Calculated properties

* Pd2Cu2InSn in I4mm: GGA-PBEsol volume 16.3 Å³ per atom
* BaHfN2 in P4/nmm: sX-LDA calculated smallest direct gap 1.799 eV [experiment: smallest direct gap = 2.18 eV (298 K, diffuse reflectance)]
* GaSeS in Pmna: r²SCAN volume 24.4 Å³ per atom
* D03-ordered triiron aluminide, -1% equibiaxial strain in (001): r²SCAN density of states within about 0.2 eV of the Fermi level 0.805 states/eV per atom, mean Fermi velocity 3.381 10⁵ m/s, spin polarisation near the Fermi level -58.64 %, largest spin moment on one atom 2.674 μB, energy relative to the unstrained cell -4.723 meV/atom, mean in-plane stress, positive in tension 2.953 GPa [experiment: unstrained Fe3Al (D03, Fm-3m): ordered moment = 1.46 μB (for Fe, 298 K, A site, neutron diffraction)]
* RbMgTeI in P3m1: GGA-PBEsol elastic constant C13 13.90 GPa, elastic constant C33 40.42 GPa, elastic constant C44 6.63 GPa, Poisson's ratio (Hill average) 0.328, longitudinal speed of sound in a polycrystal 2.884 km/s, transverse speed of sound in a polycrystal 1.459 km/s
* MgRh3B in Amm2: MACE-MPA-0 (machine-learned potential) lowest optical phonon at the zone centre (negative if imaginary) 86.92 cm⁻¹
* CaF2 in Fm-3m, -0.75% uniaxial strain along [110]: HSE calculated band gap 9.46 eV [experiment: unstrained CaF2 (Fm-3m): band gap = 12.0 eV (298 K)]
* niobium(IV) sulfide in R-3m, pressurized to 1.5 GPa: r2SCAN+D3(BJ) density of states within about 0.2 eV of the Fermi level 0.596 states/eV per atom, mean Fermi velocity 4.506 10⁵ m/s